formula, symmetry, system, measured, theory, remark, result
Li4AgInGe2, R-3m, -, -, DFT-PBEsol, -, calculated VBM–CBM gap 0.00 eV
ZnMg₂Cl₆, "C2/m, no. 12", lattice fixed to that of Mg₂CdCl₆, -, PBE+D3(BJ), -, electron effective mass 0.54 m_0
NaCl-type tin selenide, -, -, SnSe (Pnma): bulk modulus 31 GPa (isothermal), CHGNet 0.3.0 (machine-learned potential), -, bulk modulus 46 GPa
NiMoP2, P63/mmc, +2.4% uniaxial strain along [0001], -, DFT (r2SCAN), without LO-TO splitting, maximum zone-center phonon frequency (no LO-TO splitting) 394 1/cm
Al₃As₂Sb, "I4̄m2, no. 119", -, -, PBE0, -, calculated lowest direct band-gap energy E_dir 2.560 eV
Hf₂AlLiO₆, "Pmm2, no. 25", -, -, DFT (r2SCAN), -, electron effective mass 0.51 m_0
Ta₃ZrSi₈, "Cm, no. 8", -, -, DFT (r2SCAN), -, electronic density of states near the Fermi level (within about 0.4 eV) 0.391 states/eV per atom
InNi₂Sb, "Pmn2₁, no. 31", -, -, DFT-PBE, -, atomic volume 17.0 A^3/atom
rhombohedral cesium germanium iodide, -, +0.5% biaxial strain parallel to (112̄0), -, MACE-MPA-0 (machine-learned potential), -, strain energy 0.141 meV/atom; mean in-plane stress (negative in compression) 0.098 GPa
TaPbO₃, "Pm3̄m, no. 221", -, -, DFT (LDA), -, electronic density of states near the Fermi level (within about 0.2 eV) 0.404 states/eV per atom
SiPb, P63mc, at 2 GPa, -, DFT (LDA), -, electronic density of states near the Fermi level (within about 0.2 eV) 0.071 states/eV per atom
lautite (CuAsS), -, +1% biaxial strain parallel to (010), -, DFT (LDA), -, calculated VBM–CBM gap 0.00 eV
PtNi3Si4, Pm, on the lattice of PtNi3Ge4, -, DFT-PBE, -, electronic density of states near the Fermi level (within about 0.2 eV) 0.345 states/eV per atom
CuPt-ordered In₀.₅Ga₀.₅Sb, "R3m, no. 160", -, -, DFT (r2SCAN), without LO-TO splitting, maximum zone-center phonon frequency (no LO-TO splitting) 207 1/cm
PtSnS₂Se₂, "P2/m, no. 10", -, -, optB88-vdW, doubtful, electron effective mass 0.78 m_0
GaInSSe, "R3m, no. 160", -0.8% biaxial strain parallel to (0001), -, PBE+D3(BJ), -, strain energy 1.114 meV/atom; mean in-plane stress (negative in compression) -0.823 GPa
Mg3SSeTe, P3m1, -, -, PET-OMat-S (machine-learned potential), -, atomic volume 27.9 A^3/atom
thallium lead iodide (TlPbI₃), "Cmcm, no. 63", -, volume 40.81 Å³/atom (diffraction), DFT (r2SCAN), -, atomic volume 42.2 A^3/atom
TaGaCaSrO₆, "I4̄, no. 82", +1.2% biaxial strain parallel to (001), -, PBE0@PBE, -, calculated lowest direct band-gap energy E_dir 6.794 eV
t-zirconia, -, uniaxially strained by -2.25% along [110], "unstrained ZrO2 (tetragonal, P42/nmc): band gap 5.8 eV", HSE06@PBE, -, calculated VBM–CBM gap 6.07 eV
Mg, Im-3m, -, -, DFT (r2SCAN), -, electronic density of states near the Fermi level (within about 0.2 eV) 0.398 states/eV per atom; average electron speed at the Fermi level 11.28 10⁵ m/s
palladium oxide (PdO), "P4₂/mmc, no. 131", lattice fixed to that of NiO, -, DFT (LDA), -, electronic density of states near the Fermi level (within about 0.2 eV) 0.115 states/eV per atom
Ge₃S₂Se, "P2/m, no. 10", -, -, DFT-PBEsol, -, mean bond length between the Ge site and its 6 nearest neighbours 2.705 angstrom
YBi2, Cmce, -, -, DFT-PBEsol, -, lowest zone-center optical phonon frequency (negative if imaginary) 13.47 1/cm
FeMoB₂, "Pmc2₁, no. 26", -, -, DFT-PBEsol, -, atomic volume 9.1 A^3/atom
PbSiCl₆, "P312, no. 149", -, -, PBE+D3(BJ), -, atomic volume 29.8 A^3/atom
CoFe₂MnB₂, "Cmm2, no. 35", -, -, DFT-PBE, doubtful: it includes the strain energy of another functional's geometry, formation enthalpy -0.29 eV atom⁻¹
Al, Fm-3m, -, Debye temperature 426 K (calorimetric), MEAM (force field), -, Debye temperature from elastic wave velocities 431.8 K
Al₂GaYO₆, "R32, no. 155", +2% biaxial strain parallel to (0001), -, SevenNet-l3i5 (machine-learned potential), -, atomic volume 10.9 A^3/atom
magnesium silicon nitride (MgSiN₂), "P3m1, no. 156", -, -, DFT (r2SCAN), -, atomic volume 10.8 A^3/atom
Al₅Cu₂, "P6₃/mmc, no. 194", -, -, EAM (force field), doubtful: it relaxed to a cell whose proportions differ from the given one's by over 8%, atomic volume 16.0 A^3/atom
ordered InSe₀.₅S₀.₅, -, "ultrathin sheet, +4.8% uniaxial strain along the shortest lattice vector, other dimensions fixed", -, DFT-PBE, -, calculated lowest direct band-gap energy E_dir 1.258 eV